{"formula": "TiMn₂Pt", "sg": "P4/mmm", "xc": "r²SCAN", "magnetic moment at the Ti site [μ_B]": -1.12, "magnetic moment at the Mn site [μ_B]": 3.57, "magnetic moment at the Pt site [μ_B]": 0.14}
{"formula": "GdYCBr₂", "sg": "P3m1", "xc": "r2SCAN+rVV10", "magnetic moment at the Gd site [μ_B]": 6.95, "magnetic moment at the C site [μ_B]": -0.10}
{"formula": "CaLaBiFeO₆", "sg": "Pc", "xc": "r²SCAN", "magnetic moment at the Bi site [μ_B]": -0.07, "magnetic moment at the Fe site [μ_B]": 3.74}
{"formula": "LaNiO₃", "sg": "Pnma", "xc": "r²SCAN", "magnetic moment at the Ni site [μ_B]": 0.98}
{"formula": "C1b MnPtSb", "xc": "r²SCAN", "magnetic moment at the Mn site [μ_B]": 4.12, "magnetic moment at the Pt site [μ_B]": 0.09, "magnetic moment at the Sb site [μ_B]": -0.08, "experiment": "ordered moment = 4.02 μB (for Mn, XMCD sum rules)"}
{"formula": "Ti₂OF₅", "sg": "I4/mmm", "xc": "r²SCAN", "magnetic moment at the Ti site [μ_B]": 0.36, "magnetic moment at the O site [μ_B]": -0.06}
{"formula": "CaNi", "sg": "R-3m", "xc": "r2SCAN+rVV10", "magnetic moment at the Ni site [μ_B]": 0.15}
{"formula": "Ba₂AgAl", "sg": "R3m", "xc": "r2SCAN+rVV10", "magnetic moment at the Al site [μ_B]": -0.06}